{"compound": "AlCrO3", "space_group": "R32", "system": "transition: Néel", "method": "r2SCAN+U fit to orders", "Weiss constant from a fit to ordered spin states [K]": -157, "spin-wave bandwidth (total-energy mapping method) [meV]": 17, "magnon velocity v_m by energy-mapping analysis [km/s]": 4.9}
{"compound": "VF2", "space_group": "P-31m", "system": "transition: Curie", "measured": "VF2 (tetragonal, P42/mnm): Curie-Weiss temperature -80 K", "method": "r2SCAN+rVV10 fit to orders", "Weiss constant from a fit to ordered spin states [K]": -330}
{"compound": "manganese(III) oxide (Mn2O3)", "space_group": "C2/c", "system": "transition: Néel", "measured": "Mn2O3 (phase not stated): Curie-Weiss temperature -188 K", "method": "r2SCAN+U fit to orders", "Weiss constant from a fit to ordered spin states [K]": -8}
{"compound": "CrTiSiO5", "space_group": "C2/c", "system": "transition: Néel", "method": "r2SCAN+U fit to orders", "Weiss constant from a fit to ordered spin states [K]": -138}
{"compound": "K2Mn4As3F", "space_group": "I-4m2", "system": "transition: Curie", "method": "r2SCAN+rVV10 fit to orders", "Weiss constant from a fit to ordered spin states [K]": -2015}
{"compound": "manganese(II) oxide (MnO)", "space_group": "P321", "system": "transition: Néel", "measured": "MnO (fcc, Fm-3m): Curie-Weiss temperature -610 K", "method": "r2SCAN+U fit to orders", "Weiss constant from a fit to ordered spin states [K]": -1042}
{"compound": "chromium(II,III) fluoride (Cr2F5)", "space_group": "C2/c", "system": "transition: Néel", "measured": "Curie-Weiss temperature -95 K (from the magnetic susceptibility)", "method": "r2SCAN+U fit to orders", "Weiss constant from a fit to ordered spin states [K]": -12}